{"compound": "MoSSe", "space_group": "P6̄m2", "method": "GFN1-xTB (tight binding)", "remark": "doubtful: it relaxed to a cell whose proportions differ from the given one's by over 8%", "volume [Å³ per atom]": 19.0}
{"compound": "HgZnSTe", "space_group": "P3m1", "system": "(0001) biaxial strain, ε∥ = +1.5%, ε⊥ = 0", "method": "hybrid DFT (HSE06)", "calculated smallest direct gap [eV]": 0.557}
{"compound": "rock salt SnTe", "system": "(001) in-plane biaxial strain of +1%", "method": "MACE-MPA-0 (machine-learned potential)", "volume [Å³ per atom]": 33.3, "expt.": "unstrained SnTe (Fm-3m): volume = 31.45 Å³/atom (diffraction)"}
{"compound": "wurtzite SiC", "system": "wurtzite-type initial configuration", "method": "vdW-DF-cx", "calculated band gap [eV]": 2.25, "expt.": "band gap = 3.33 eV (optical)"}
{"compound": "CsInCl₄", "space_group": "P4₂/nmc", "system": "(001) in-plane biaxial strain of -2.25%", "method": "DFT (PBEsol)", "remark": "doubtful", "hole mass (harmonic mean over directions) [m_e]": 1.587}
{"compound": "BaZrO₂F₂", "space_group": "R3m", "method": "DFT (PBE)", "volume [Å³ per atom]": 15.0}
{"compound": "TaMoP₂Cl₂", "space_group": "P6̄m2", "system": "at p = 2 GPa", "method": "DFT (LDA)", "density of states within about 0.2 eV of the Fermi level [states/eV per atom]": 0.641}
{"compound": "Mg2AsBr", "space_group": "R3m", "method": "PET-OMat-S+D3(BJ) (machine-learned potential)", "elastic constant C44 [GPa]": 8.23, "Poisson's ratio (Hill average)": 0.346, "longitudinal speed of sound in a polycrystal [km/s]": 3.741, "transverse speed of sound in a polycrystal [km/s]": 1.817, "elastic Debye temperature [K]": 200.4}
{"compound": "TiSnS₂Se₂", "space_group": "P3m1", "system": "at the lattice parameters of HfSnS₂Se₂", "method": "r2SCAN+D3(BJ)", "remark": "doubtful", "electron effective mass [electron masses]": 0.38}
{"compound": "ordered InTe₀.₅S₀.₅", "space_group": "R3̄m", "system": "at p = 1 GPa", "method": "PET-OMat-S (machine-learned potential)", "volume [Å³ per atom]": 26.4}
{"compound": "GaAl₆N₇", "space_group": "R3m", "system": "(0001) in-plane biaxial strain of -1.5%", "method": "DFT (LDA)", "hole mass (harmonic mean over directions) [m_e]": 0.731}
{"compound": "L21 Ni₂MnIn", "system": "(001) in-plane biaxial strain of -2.4%", "method": "DFT (PBE)", "density [g/cm³]": 8.634, "mean distance to the nearest neighbour [Å]": 2.620, "shortest distance from In to its first shell of neighbours [Å]": 2.620, "longest distance from In to its first shell of neighbours [Å]": 2.620, "strain normal to the (001) plane [%]": 4.683}
{"compound": "ZrNbNO3", "space_group": "P21", "method": "DFT (PBEsol)", "volume [Å³ per atom]": 11.2}
{"compound": "MgZnFe2F10", "space_group": "C2", "method": "LAK", "remark": "not the ground state", "magnetic moment [μB per atom]": 0.71}
{"compound": "WMoS4", "space_group": "P-6m2", "method": "rev-vdW-DF2", "bulk modulus [GPa]": 59}
{"compound": "HfSn₃S₇Se", "space_group": "P3m1", "system": "at p = 4.5 GPa", "method": "HSE06@PBE", "calculated smallest direct gap [eV]": 1.827}
{"compound": "Cu2Ta2P3Cl3", "space_group": "Amm2", "method": "DFT (PBE)", "volume [Å³ per atom]": 18.2}
{"compound": "defect chalcopyrite CdGa₂S₄", "space_group": "I4̄", "method": "HSE06@PBE", "calculated band gap [eV]": 3.27, "expt.": "band gap = 3.4 eV (indirect, optical absorption)"}
{"compound": "ordered Ga₁.₅Al₀.₅O₃", "space_group": "Cm", "system": "uniaxially strained by +2% along [010], zero transverse strain", "method": "GFN1-xTB (tight binding)", "energy relative to the unstrained cell [meV/atom]": 3.045, "uniaxial stress, positive in tension [GPa]": 4.337}
{"compound": "LiICl₂", "space_group": "R3̄m", "system": "at p = 1.5 GPa", "method": "PBE+D3(BJ)", "lattice constant a [Å]": 6.311, "lattice constant c [Å]": 9.592, "density [g/cm³]": 3.083, "mean distance to the nearest neighbour [Å]": 2.329, "shortest distance from Li to its first shell of neighbours [Å]": 2.261, "longest distance from Li to its first shell of neighbours [Å]": 2.261}
{"compound": "YCuTe₂", "space_group": "P3m1", "system": "(101̄0) in-plane biaxial strain of +2.4%", "method": "DFT (PBEsol)", "volume [Å³ per atom]": 27.8}
{"compound": "MgTlH₃", "space_group": "Pm3̄m", "system": "(110) in-plane biaxial strain of +3%", "method": "DFT (PBE)", "volume [Å³ per atom]": 13.8}
{"compound": "ZrPdSe4", "space_group": "P2/m", "system": "on the lattice of ZrPdTe4", "method": "rev-vdW-DF2", "remark": "doubtful", "density of states within about 0.2 eV of the Fermi level [states/eV per atom]": 0.281}
{"compound": "rhombohedral BaTiO₃", "system": "-2% axial strain in the [0001] direction", "method": "DFT (PBE)", "static dielectric constant": 39.6, "expt.": "unstrained BaTiO3 (trigonal perovskite, R3m): static permittivity = 500 (173 to 203 K, approximate, below 100 MHz)"}
{"compound": "TiRuO4", "space_group": "Cmmm", "system": "+3% biaxial strain in the (100) plane, other dimensions held", "method": "PET-OMat-S (machine-learned potential)", "energy relative to the unstrained cell [meV/atom]": 33.57, "mean in-plane stress, positive in tension [GPa]": 15.32}
{"compound": "HfSSe", "space_group": "P2/m", "method": "PBE+D3(BJ)", "calculated band gap [eV]": 0.39}
{"compound": "TiNiAl₂", "space_group": "Pmc2₁", "method": "DFT (PBEsol)", "volume [Å³ per atom]": 14.1}
{"compound": "CaAlVO₅", "space_group": "P3₁21", "method": "DFT (r2SCAN)", "magnetic moment [μB per atom]": 0.00}
{"compound": "HfMoN2", "space_group": "P-6m2", "method": "PET-OMat-S (machine-learned potential)", "lowest optical phonon at the zone centre (negative if imaginary) [cm⁻¹]": 125.0}
{"compound": "CuZr", "space_group": "Cm", "system": "(100) in-plane biaxial strain of -1.2%", "method": "EAM (force field)", "remark": "doubtful: it relaxed to a cell whose proportions differ from the given one's by over 8%", "volume [Å³ per atom]": 18.0}
{"compound": "CaSrO4", "space_group": "I422", "method": "CHGNet 0.3.0 (machine-learned potential)", "lowest optical phonon at the zone centre (negative if imaginary) [cm⁻¹]": 104.9}
{"compound": "ordered In₀.₁₂₅Al₀.₈₇₅N", "space_group": "Pm", "method": "DFT (PBE)", "lowest optical phonon at the zone centre (negative if imaginary) [cm⁻¹]": 103.9, "mean electronic relative permittivity": 4.900, "long-wavelength refractive index (mean over directions)": 2.214}